Computed values

r2SCAN meta-GGA predicts that a (010)-oriented surface of Na3Y(CO3)3 (Ama2) (terminated by 2 O over 2 O and 2 O, from the bulk band edges) has an ionization potential of 7.27 eV. r2SCAN+rVV10 predicts that a (0001)-oriented surface of Sb2Se3 (R-3c) (terminated by Sb over 3 Se, from the bulk band edges) has an ionization potential of 4.58 eV. In experiments on Sb2Se3 (orthorhombic, Pbnm setting, Pnma), the ionisation energy is 5.13 eV ((100) face, XPS valence band edge and secondary electron cut-off). HSE06 hybrid DFT gives a (101)-oriented surface of LaZnSbO (P4/nmm) (terminated by La over ZnO, from the bulk band edges) an ionization potential of 2.89 eV. HSE06 hybrid DFT gives a (01-1)-oriented surface of C2H7GdO8S (P-1) (terminated by H (out of HO) over H (out of GdC2H2O2), O, O, H, H, H, GdC2HO2 (out of GdC2H2O2), O (out of HO) and O, from the bulk band edges) an ionization potential of 7.38 eV. HSE06 hybrid DFT gives a (110)-oriented surface of indium iridium oxide In2IrO6 (P42/mnm) (terminated by O over 2 O, from the bulk band edges) an ionization potential of 7.59 eV. r2SCAN meta-GGA predicts that a (01-15)-oriented surface of rhombohedral Al4C3 (terminated by Al over Al and C, from the bulk band edges) has an ionization potential of 3.90 eV. HSE06 hybrid DFT predicts that the (110) surface of K3BP2 (C2/c) (ending in KP over K, from the bulk band edges) has an ionization potential of 3.34 eV. r2SCAN meta-GGA predicts that a (10-14)-oriented surface of mercury cadmium oxide HgCd2O3 (R-3m) (terminated by O over Cd, from the bulk band edges) has an ionization potential of 5.38 eV. r2SCAN meta-GGA gives a (101)-oriented surface of BeZnSi2As4 (I-4) (terminated by a half layer of As over Be, from the bulk band edges) an ionization potential of 5.30 eV. HSE06 hybrid DFT gives a (110)-oriented surface of CaSeO4 (Cmce) (terminated by O over O and CaSe, from the bulk band edges) an ionization potential of 9.16 eV. r2SCAN+rVV10 gives a (001)-oriented surface of SrAg2SiSe4 (I222) (terminated by Ag over 2 Se, from the bulk band edges) an ionization potential of 4.43 eV. HSE06 hybrid DFT gives the (011) surface of PbC2O4·2H2O (Pnma) (ending in H (out of OH) over O (out of OH) and H, from the bulk band edges) an ionization potential of 6.53 eV. r2SCAN+U gives the (011) surface of BaMnFeF7 (P21/c) (ending in F over F, half a plane of F and BaFeF, from the bulk band edges) an ionization potential of 6.26 eV. r2SCAN meta-GGA gives a (110)-oriented surface of Ag7PS6 (P213) (terminated by AgS2 over 2 Ag, from the bulk band edges) an ionization potential of 5.63 eV. HSE06 hybrid DFT predicts that a (10-11)-oriented surface of strontium zinc arsenide SrZn2As2 (P-3m1) (terminated by Zn over As, from the bulk band edges) has an ionization potential of 3.89 eV. HSE06 hybrid DFT gives a (001)-oriented surface of calcium lutetium oxide CaLu2O4 (Pnma) (terminated by O over O and Ca, from the bulk band edges) an ionization potential of 6.68 eV. HSE06 hybrid DFT predicts that a (111)-oriented surface of barium strontium gold arsenide BaSrAuAs (F-43m) (terminated by a half layer of Au over Sr, from the bulk band edges) has an ionization potential of 3.37 eV. r2SCAN meta-GGA gives a (100)-oriented surface of barium tantalum fluoride BaTaF7 (Pa-3) (terminated by F over F, F (out of TaF), F, Ta (out of TaF) and F, from the bulk band edges) an ionization potential of 10.99 eV. HSE06 hybrid DFT gives the (110) surface of Be2GeSiAs4 (I-4) (ending in BeGeAs2 over As, from the bulk band edges) an ionization potential of 5.43 eV. r2SCAN meta-GGA predicts that a (001)-oriented surface of ordered Ba0.25Sr0.75TiO3 (P4/mmm) (terminated by BaO over TiO2, from the bulk band edges) has an ionization potential of 3.00 eV. HSE06 hybrid DFT predicts that a (010)-oriented surface of iridium antimonide IrSb2 (P21/c) (terminated by Sb over Ir, from the bulk band edges) has an ionization potential of 5.16 eV. HSE06 hybrid DFT predicts that a (100)-oriented surface of K3Os(SO2)(CN)4·H2O (P-1) (terminated by a half layer of K over H, from the bulk band edges) has an ionization potential of 5.14 eV. r2SCAN+rVV10 gives a (010)-oriented surface of In3AsP2 (Cc) (terminated by In2AsP over In2P2, from the bulk band edges) an ionization potential of 5.30 eV. r2SCAN meta-GGA gives a (112)-oriented surface of Hf2ON2 (I4/mmm) (terminated by Hf over ON2, from the bulk band edges) an ionization potential of 2.80 eV.